Simulation summary

r2SCAN predicts that hexagonal Ca3Nb3B12F (space group P-62m) (treated as non-magnetic) has a heat of formation of -0.66 eV atom⁻¹.
r2SCAN predicts that the (310) surface plane of cubic Ta3Al2N (space group P4_132) has a work function of 4.14 eV.
r2SCAN gives a dilute Au solute in Ti3N (space group R-3c) a ΔH_sol(Au) of 1.74 eV, an E_sol(Au) at the solubility limit of 3.29 eV and a volume change per Au solute atom of 0.8 Å3.
r2SCAN predicts that trigonal NiAuSn2 (space group P-3m1) has a net magnetic moment μ of 0.00 μB/atom.
the study of doping limits (r2SCAN, against HSE06's band edges) predicts that tetragonal Ga2GeTe (space group I-42d) has an upper limit of the Fermi level under n-type doping, measured down from the CBM of 0.28 eV and a p-type pinning level E_pin − E_VBM of -0.15 eV.
r2SCAN predicts that the (100) surface plane of tetragonal Cu7HgIn8Te16 (space group I-4) has a surface energy γ of 0.29 J m⁻².
r2SCAN gives the (11-23) surface plane of hexagonal Mo2Fe3Si (space group P6_3/mmc) a surface energy γ of 2.95 J m⁻².
HSE06 gives orthorhombic BaYCuS3 (space group Cmcm) a computed E_gap of 2.11 eV.
DD-r2SCANH with spin-orbit coupling predicts that rhombohedral Ba2BiNbO6 (space group R-3) has a DD-r2SCANH minimum direct gap minus fundamental gap of 0.03 eV.
the study of adsorption in HSE06+D4 (starting from r2SCAN's structures) predicts that the (131) surface plane of orthorhombic Cu5Au (space group Cmmm) has an E_ads(H) from HSE06+D4 of -0.34 eV, an E_ads(S) from HSE06+D4 of -1.44 eV and a HSE06+D4 adsorption energy difference (H minus S) of 1.09 eV.
r2SCAN predicts that trigonal W5MnB18 (space group P3m1) has a shear modulus of 229 GPa and a Young's modulus of 538 GPa.
r2SCAN+rVV10 gives monoclinic Ba2Zr3S8 (space group C2/m) a shear modulus of 14 GPa and a Young's modulus of 39 GPa.
r2SCAN gives orthorhombic Ca4Zn3Si (space group Pmm2) a net magnetic moment μ of 0.00 μB/atom.
a fit to the RPA's screening (on r2SCAN's bands) predicts that cubic SrTiO3 (space group Pm-3m) has an inverse screening length μ of 1.44 Å⁻¹.
r2SCAN+rVV10 predicts that the (10-1) surface plane of triclinic Sb2OS2 (space group P-1) has an IP of 5.50 eV.
Experimentally, SnSe2 (1T (CdI2-type), P-3m1) has a work function of 5.35 eV (film, (001) face, UPS). r2SCAN+rVV10 predicts that the (301) surface plane of tetragonal SnSe2 (space group I4/mcm) has a work function of 5.03 eV.
r2SCAN predicts that Ca2Ni3 (space group Cmce) has a density of 4.80 g/cm3, an energy relative to competing phases of 9 meV atom⁻¹, a cohesive energy Ec of 3.73 eV atom⁻¹ and a N(EF) of 0.49 per eV per atom.
r2SCAN predicts that the (10-10) surface plane of hexagonal LaSiO3F (space group P-62c) has a surface energy γ of 0.94 J m⁻².
the study of adsorption in HSE06+D4 (starting from r2SCAN's structures) predicts that the (010) surface of Ag2MgSiSeS3 (space group Cm) has a HSE06-D4 adsorption energy of CO of -0.69 eV.
r2SCAN predicts that Cu3PSe3S (space group Cm) has a net magnetic moment μ of 0.00 μB/atom.
r2SCAN predicts that trigonal Ti3NbPb2C2 (space group P3m1) has a density of 8.88 g/cm3, an energy relative to competing phases of 23 meV atom⁻¹, a cohesive energy Ec of 5.77 eV atom⁻¹ and a N(EF) of 0.61 per eV per atom.
r2SCAN gives hexagonal ZrAuZn (space group P6_3/mmc) a heat of formation of -0.48 eV atom⁻¹.
r2SCAN gives tetragonal MnFeAl4 (space group P4/mmm) (treated as non-magnetic) a cell volume per atom of 12.7 Å³ per atom.
r2SCANh predicts that triclinic ScTi8Nb8Sb7O48 (space group P1) has a heat of formation of -2.72 eV atom⁻¹.
r2SCAN+rVV10 gives the (001) surface plane of monoclinic Cu2CdSnTe3S (space group Cm) a surface energy γ of 0.42 J m⁻².
r2SCAN gives interstitial Al in Ge5Si11 (space group P1) an effective volume of one added aluminum atom of 10.8 Å3 and an Al-induced change in net cell magnetic moment (one atom added) of 0.00 μB.
HSE06 predicts that orthorhombic Sr2Bi2S5 (space group Pnma) has a computed E_gap of 2.13 eV.
r2SCAN predicts that the (100) surface plane of tetragonal GdVO4 (space group I4_1/amd) has a surface energy γ of 0.62 J m⁻².
r2SCAN gives the (111) surface plane of orthorhombic La2AgSi3 (space group Fmmm) a molecular N2 adsorption energy (DFT, r2SCAN) of -0.73 eV.
r2SCAN+rVV10 predicts that cubic Mg6Cd2O (space group Fm-3m) has a shear modulus of 24 GPa and a Young's modulus of 64 GPa.
r2SCAN predicts that the (120) surface of Nb3GaSi (space group Cmmm) has a work function of 4.26 eV.
r2SCAN gives the (110) surface plane of Heusler ScPd2In a work function of 4.07 eV.